| Crystal | Space group | System | Method | Remark | Result | observed |
|---|---|---|---|---|---|---|
| ordered Hf₀.₅Zr₀.₅O₂ | Pc, monoclinic | uniaxial strain ε = +2.25% along [001] | optB88-vdW | - | computed E_gap 3.9 eV | - |
| MgPbF6 | P4/mmm | at 1.5 GPa | DFT (PBE) | - | density of states within about 0.2 eV of the Fermi energy 0.323 states/eV per atom | - |
| ordered Ga₀.₇₅Al₀.₂₅As | P3m1, trigonal | - | DFT (PBEsol) | doubtful | mean electronic dielectric constant ε∞ 13.05; n_avg (long-wavelength limit, mean over directions) 3.613 | - |
| ZrN (zirconium nitride) | Fm3̄m, cubic | fixed TiN cell | DFT (PBEsol) | - | density of states within about 0.2 eV of the Fermi energy 0.255 states/eV per atom; Fermi-surface average of vF 12.35 10⁵ m/s; shear modulus (VRH average) 258.2 GPa; Young's modulus E in the Hill approximation 686.8 GPa; C11 1521 GPa; C12 249.7 GPa | unstrained ZrN (cubic rocksalt, Fm-3m): shear modulus 157 GPa; unstrained ZrN (fcc, Fm-3m): Young's modulus 510 GPa |
| Bi1 Na6 Sb1 | P6̄m2, hexagonal | - | DFT-LDA | - | formation energy -0.5 eV/atom | - |
| A15 Cr₃Ge | - | - | MACE-MPA-0 (machine-learned potential) | - | formation energy -0.1 eV/atom | - |
| ordered Ge₀.₅Si₀.₅O₂ | Cc, monoclinic | under biaxial strain of +2% in the (100) plane | HSE06@PBE | - | computed E_gap 6.6 eV | - |
| Cd1 Ti1 | R3̄m, rhombohedral | - | r2SCAN meta-GGA | - | computed E_gap 0.0 eV | - |
| ordered Hf₀.₅Ti₀.₅GeO₄ | Pmm2, orthorhombic | - | PBE+D3(BJ) | - | electron effective mass 0.39 m_e | - |
| ThSb2 | P4/nmm | - | r2SCAN meta-GGA | - | cell volume per atom 30 Å^3/atom | volume 28.97 Å³/atom (diffraction) |
| SnGeS2 | Pmn21 | - | rev-vdW-DF2 | - | formation energy -0.5 eV/atom | - |
| ordered Cd₀.₅Hg₀.₅Te | P3m1, trigonal | - | PET-OMAD-S (machine-learned potential) | - | min. optical phonon freq. at Γ (imag. as negative) 19.35 cm-1 | - |
| As1 O7 V1 Zn2 | C2/m, monoclinic | - | DFT (PBEsol) | - | formation energy -1.7 eV/atom | - |
| Cd2SnSe2Te | Imm2 | - | r2SCAN+rVV10 | - | computed E_gap 0.0 eV | - |
| Co2FeIn | P4/mmm | - | MACE-MPA-0 (machine-learned potential) | - | K0 146 GPa | - |
| Cu3 Mg3 Sb4 | P4̄3m, cubic | - | PET-OMAD-S (machine-learned potential) | without LO-TO splitting | highest-frequency Γ mode without LO–TO splitting 233 cm-1 | - |